With r²SCAN shifted to the HSE06 gap, we obtain for Li2P2S6 in C2/m a n(0) of 2.22, an ion-clamped dielectric constant of 4.94, a 589 nm refractive index of 2.33, a zero-frequency electronic birefringence Δn(0) of 0.234, a birefringence Δn at 589 nm of 0.279 and an Abbe no. of 14.
With DFT-r2SCAN, we obtain for Co2Pt in Cmcm an average Bader volume of Co of 10.2 Å^3 and an average Bader volume of Pt of 16.8 Å^3.
With DFT-r2SCAN, we obtain for Zr₅Ge₂ in C2/c, no. 15 a Bader partial charge averaged over Zr sites of 0.82 e and a Bader partial charge averaged over Ge sites of -2.05 e.
With r²SCAN+rVV10, we obtain for ordered ZnI₀.₅Cl₁.₅ in Pmm2, no. 25 a cell volume per atom of 26.4 Å³ per atom.
With r²SCAN+U, we obtain for rubidium hexafluoromanganate(IV) (Rb₂MnF₆) in P6₃mc, no. 186 a nearest-neighbour bond length d(Mn–F) of 1.81 Å and a nearest-neighbour bond length d(Rb–F) of 2.93 Å.
With DFT-r2SCAN, we obtain for Na₄Al₃Ge₃O₁₂Br in P4̄3n, no. 218 a shear modulus μ of 25.0 GPa, an E-modulus of 65.3 GPa, a Poisson's ratio (μ) of 0.31, a ρ of 2.93 g/cc, a bulk modulus (K) of 56.6 GPa and a universal anisotropic index of 0.37.
With DFT-r2SCAN, we obtain for LaNi₂Ge₂ in P4/nmm, no. 129 a 450 nm reflectance of 38 %, a 550 nm reflectance of 46 %, a 633 nm reflectance of 45 % and a 650 nm reflectance of 46 %.
With r²SCAN+rVV10, we obtain for C₈H₂₂N₈NiO₁₀ in P1̄, no. 2 an E_VBM − E_VBM(opposite spin) of 0.02 eV and an opposite-spin conduction band edge above the CBM of 0.76 eV.
Calculations on Hf₄C₂Bi in R3̄m, no. 166 with DFT-r2SCAN yield a volume-normalised absorption cross-section of a small spherical particle in water over 400–700 nm of 21 μm²/μm³ and a volume-normalised absorption cross-section of a small spherical particle in water over 700–1350 nm of 4.6 μm²/μm³.
Calculations on ordered SrIn₀.₅Ga₀.₅ in P2₁/m, no. 11 with DFT-r2SCAN yield a nearest-neighbour bond length d(In–Ga) of 2.90 Å and a nearest-neighbour bond length d(Sr–Ga) of 3.35 Å.
With DFT-r2SCAN, we obtain for TiIr in Amm2, no. 38 a volume-normalised absorption cross-section of a small spherical particle in water over 400–700 nm of 8.9 μm²/μm³ and a volume-normalised absorption cross-section of a small spherical particle in water over 700–1350 nm of 3.9 μm²/μm³.
With r²SCAN+U+rVV10, we obtain for KFe₂PdBr₈ in Cm, no. 8 a conduction-band effective mass along b of 1.1 m_0, an electron effective mass me* at 6° from c of 19 m_0 and a me* at 6° from the (100) plane normal of 29 m_0.
With r²SCAN shifted to the HSE06 gap, we obtain for CdReO4Cl in C2/m a refractive index at 589 nm for light polarized along b of 1.84, a principal refractive index at 589 nm (4° from a) of 1.86 and a refractive index at 589 nm approximately along c* of 1.87.
Calculations on NaNiF₄ in P2₁/c, no. 14 with r²SCAN+U yield a c-axis hole effective mass of 2.5 m_0 and a hole effective mass along the b axis of 5.0 m_0.
Calculations on CaGe₃ in R3̄m, no. 166 with DFT-r2SCAN yield a Bader partial charge averaged over Ca sites of 1.37 e and a Bader partial charge averaged over Ge sites of -0.46 e.
With DFT-r2SCAN, we obtain for CaLuNi₂Al₄ in Amm2, no. 38 a volume-normalised absorption cross-section of a small spherical particle in water over 400–700 nm of 17 μm²/μm³ and a volume-normalised absorption cross-section of a small spherical particle in water over 700–1350 nm of 6.7 μm²/μm³.
With DFT-r2SCAN, we obtain for Pt₄B in P4/nmm, no. 129 an interband contribution to ε2 at 3 eV of 12 and an interband contribution to ε2 at 5 eV of 8.4.
Calculations on BaZrBr₆ in C2/m, no. 12 with r²SCAN+rVV10 yield a cell volume per atom of 34.3 Å³ per atom.
Calculations on Ca₅Pt₂Sb in I4/mcm, no. 140 with DFT-r2SCAN yield a N(EF) of 0.55 per eV per atom.
Calculations on Ba3In2Sn2 in Immm with DFT-r2SCAN yield an EFG tensor eigenvalue Vzz for In of -3.76 ×10²¹ V/m², a (Vxx − Vyy)/Vzz at the In site of 0.12, a magnitude of e²qQ/h at the In site of 70.1 MHz, a frequency of the uppermost In NQR line of 11.7 MHz, an EFG tensor eigenvalue Vzz for Sn of -10.4 ×10²¹ V/m² and a (Vxx − Vyy)/Vzz at the Sn site of 0.60.
Calculations on La₈CuIn₂ in C2/m, no. 12 with DFT-r2SCAN yield a N(EF) of 0.79 per eV per atom.
Calculations on BaIn6 in P4/nbm with DFT-r2SCAN yield a Ba 5d PDOS at EF (states/eV/Ba atom) of 0.39, an In 5s PDOS at EF (states/eV/In atom) of 0.047 and an In 5p PDOS at EF (states/eV/In atom) of 0.19.
With DFT-r2SCAN, we obtain for CsNaNbF₆ in P3̄1c, no. 163 an EFG tensor eigenvalue Vzz for F of 4.65 ×10²¹ V/m² and a (Vxx − Vyy)/Vzz at the F site of 0.71.
With DFT-r2SCAN, we obtain for Na₅InO₄ in Pbca, no. 61 a number of 5s electrons per indium atom in filled states of 0.8, a VBM-referenced center of mass of the occupied In 5s partial DOS of -5.09 eV, a number of 5p electrons per indium atom in filled states of 0.9, a VBM-referenced center of mass of the occupied In 5p partial DOS of -1.68 eV, a number of 2p electrons per oxygen atom in filled states of 5.2 and a VBM-referenced center of mass of the occupied O 2p partial DOS of -0.73 eV.
With DFT-HSE06, we obtain for MnSc₂VO₆ in P1, no. 1 a theoretical minimum direct band gap of 2.56 eV.
Calculations on Na3Cr3SnO8 in R-3m with DFT-HSE06 yield a size of the largest magnetic moment inside any chromium atomic sphere of 2.51 μ_B.
With r²SCAN+rVV10, we obtain for C₁₄H₁₀F₆N₆ in C2/c, no. 15 a cell volume per atom of 9.7 Å³ per atom.
Calculations on ZrRuAl₃ in Pm3̄m, no. 221 with DFT-r2SCAN yield a Zr 4d PDOS at EF (states/eV/Zr atom) of 0.65, a Ru 4d PDOS at EF (states/eV/Ru atom) of 0.75 and an Al 3p PDOS at EF (states/eV/Al atom) of 0.15.
With r²SCAN + spin-orbit coupling, we obtain for gallium tantalate (GaTaO₄) in C2/m, no. 12 an electronic band gap at the r2SCAN+SOC level of 4.70 eV. As measured, GaTaO4 (P2/c) has a band gap of 4.61 eV (powder, diffuse reflectance).
With DFT-r2SCAN, we obtain for Sc2Ti3TaN6 in C2/m a luminous transmittance of a 10 nm thick film of 71 %, an energy width ΔE of the hyperbolic window of 0.00 eV and an interband ε2 averaged over 800–2500 nm of 39.
Calculations on Cu₃Ag₂In₈ in Cmmm, no. 65 with DFT-r2SCAN yield a real dielectric function ε1(633 nm) of -30 and an optical dielectric constant (imaginary part, 633 nm) of 24.
With DFT-r2SCAN, we obtain for NbAu₃ in P4/mmm, no. 123 (remark: metallic, and in good metals electrons carry most of the heat) a carrier thermal conductivity at 300 K according to the Wiedemann–Franz law of 54 W m⁻¹ K⁻¹, a K/μ of 4.11, a vl of 3.68 km/s, a transverse elastic wave velocity vt of 1.58 km/s, a mean sound speed of 1.78 km/s, a Debye temperature θD of 204 K and a minimum lattice thermal conductivity κ_min of 0.56 W m⁻¹ K⁻¹.